Calculations on TaMoO4 in I41md, tetragonal with r²SCAN+U yield an enthalpy of formation of -2.71 eV atom⁻¹.
With HSE06, we obtain for SrGeTeO6 in P312, trigonal a computed Eg of 5.13 eV.
Calculations on V6O5F2 in R-3m, rhombohedral with r²SCAN+U+rVV10 yield an atomic volume of 10.4 Å^3/atom.
Calculations on scheelite samarium orthovanadate with r2SCAN yield an enthalpy of formation of -3.27 eV atom⁻¹.
Calculations on Co2RuO4 in Imma, orthorhombic with r2SCAN yield an enthalpy of formation of -1.16 eV atom⁻¹.
Calculations on NaTa2NbO6 in Immm, orthorhombic (spin-restricted) with r2SCAN yield an atomic volume of 11.9 Å^3/atom.
Calculations on AgPN2 in I-42d, tetragonal with r2SCAN yield a net spin moment of 0.00 μB per atom.
In the lab, Sr2Sb2O7 (Imma) shows a band gap of 4.0 eV (weberite). Calculations on weberite strontium pyroantimonate with HSE06 yield a computed minimum direct energy gap of 3.74 eV, a computed Eg (with SOC) of 3.42 eV, a ρ of 5.90 g/cm³ and a decomposition energy ΔEd (compound minus competing phases) of -42 meV/atom.
Calculations on KMoO3 in Pm-3m, cubic with r²SCANh yield a ρ of 5.12 g/cm³.
With HSE06, we obtain for Rb2AgBSe4 in Cm a computed Eg of 1.98 eV.
Calculations on NaLiV2Cl6 in R3, rhombohedral with r²SCAN+U yield a largest atomic magnetic moment of 2.50 μ_B, a magnetisation μ0M of 0.00 T and a lowest energy among non-FM spin configurations, referenced to FM of -6 meV per magnetic atom.
Calculations on CaLu2Se4 in C2/m, monoclinic with HSEsol yield an atomic volume of 27.0 Å^3/atom.
As measured, WCoB (Pnma) has a volume of 10.20 Å³/atom (diffraction). Calculations on WCoB in P-62m, hexagonal with r²SCAN+rVV10 yield an atomic volume of 10.1 Å^3/atom.
With r²SCAN+U, we obtain for V2OCl2 in Fddd, orthorhombic a ρ of 3.68 g/cm³ and a decomposition energy ΔEd (compound minus competing phases) of 199 meV/atom.
Calculations on OsVF8 in P2/c, monoclinic with r²SCAN+U (remark: the magnetic order is undecided) yield a net spin moment of 0.00 μB per atom.
With r2SCAN, we obtain for AsP3 in R3, rhombohedral a net spin moment of 0.00 μB per atom.
As measured, VN (Fm-3m) has a formation enthalpy of -220 kJ/mol. Calculations on vanadium(III) nitride (VN) in P63/mmc, hexagonal with r2SCAN yield an enthalpy of formation of -1.24 eV atom⁻¹.
With r2SCAN, we obtain for Ca3SbN in Pm-3m a net spin moment of 0.00 μB per atom.
Calculations on ZrMn2 in Fd-3m, cubic with r2SCAN yield a ρ of 6.74 g/cm³.
With r²SCAN+U, we obtain for CoAlO3 in R-3 an atomic volume of 8.5 Å^3/atom.
Calculations on Fe8NiRh in P1, triclinic with r2SCAN yield a largest atomic magnetic moment of 2.96 μ_B, a magnetisation μ0M of 2.34 T, a magnitude of the spin polarization at the Fermi level of 49 % and a lowest energy among non-FM spin configurations, referenced to FM of 128 meV per magnetic atom.
Calculations on Lu7Ni3 in P63mc, hexagonal with PBE yield an atomic volume of 23.2 Å^3/atom.
Calculations on Cs3InH6 in I4/m with r2SCAN yield a ρ of 3.96 g/cm³ and an E_coh per atom of 2.02 eV atom⁻¹.
Calculations on tricesium hexafluoroscandate (Cs3ScF6) in R-3c, rhombohedral with r2SCAN yield a ρ of 3.94 g/cm³, a decomposition energy ΔEd (compound minus competing phases) of 9 meV/atom and an E_coh per atom of 4.67 eV atom⁻¹.